ZrAu2 [I4/mmm]
functional: DFT-LDA
cell volume per atom: 17.8 Å^3/atom

CaZn2N2 [P-3m1]
functional: r2SCAN meta-GGA
cell volume per atom: 12.2 Å^3/atom

langbeinite-type dithallium dicadmium sulfate
functional: revPBE
cell volume per atom: 16.5 Å^3/atom
expt.: volume 14.89 Å³/atom (295 K, diffraction)

hexagonal Laves phase ScOs2
functional: PBE0
cell volume per atom: 16.4 Å^3/atom

perovskite KZnF3 [Pm-3m]
functional: rev-vdW-DF2
cell volume per atom: 13.6 Å^3/atom
expt.: volume 13.29 Å³/atom (diffraction)

Heusler Ni2NbGa [Fm-3m]
functional: optB88-vdW
cell volume per atom: 13.4 Å^3/atom

Hf2SnC MAX phase [P63/mmc]
functional: DFT-LDA
cell volume per atom: 16.5 Å^3/atom

TlAgTe2 [I-4m2]
functional: r2SCANh
cell volume per atom: 29.7 Å^3/atom
expt.: volume 29.23 Å³/atom (diffraction)

bismuth tetrathiophosphate [Ibca]
functional: rev-vdW-DF2
cell volume per atom: 23.8 Å^3/atom
expt.: volume 24.13 Å³/atom (diffraction)

rutile-type ruthenia
functional: revPBE
cell volume per atom: 10.8 Å^3/atom
expt.: volume 10.46 Å³/atom (diffraction)

Cs2SnI6 [Fm-3m]
functional: DFT (PBEsol)
cell volume per atom: 42.8 Å^3/atom
expt.: volume 43.67 Å³/atom (293 K, diffraction)

Heusler Pd2ZrAl
functional: r2SCANh
cell volume per atom: 16.5 Å^3/atom

EuIrGe3 [I4mm]
functional: HSE06+D3
cell volume per atom: 18.9 Å^3/atom

monoclinic bismuth iron molybdate
functional: r2SCAN+rVV10
cell volume per atom: 13.6 Å^3/atom

LaNi [Cmcm]
functional: BEEF-vdW
cell volume per atom: 23.5 Å^3/atom

cubic strontium titanium trioxide
functional: vdW-DF3-opt2
cell volume per atom: 11.9 Å^3/atom
expt.: volume 11.91 Å³/atom (diffraction)

ScAu2 [I4/mmm]
functional: r2SCAN+D3
cell volume per atom: 18.0 Å^3/atom

Ni2VGa [Fm-3m]
functional: AM05
cell volume per atom: 11.7 Å^3/atom
expt.: volume 12.23 Å³/atom (diffraction)

Ca10Ge16B6O51 [Pba2]
functional: rev-vdW-DF2
cell volume per atom: 11.5 Å^3/atom

BaMn2Sb2 [I4/mmm]
functional: revPBE
cell volume per atom: 28.1 Å^3/atom

tetragonal scheelite BiVO4 [I41/a]
functional: SCAN
cell volume per atom: 12.7 Å^3/atom
expt.: BiVO4 (Pbcn): volume 13.51 Å³/atom (diffraction)

antifluorite dimagnesium plumbide
functional: revPBE
cell volume per atom: 28.4 Å^3/atom
expt.: volume 26.62 Å³/atom (diffraction)

Sr(OH)2 [Pnma]
functional: vdW-DF2
cell volume per atom: 12.6 Å^3/atom

calcium tantalum oxynitride [Pmc21]
functional: rev-vdW-DF2
cell volume per atom: 12.3 Å^3/atom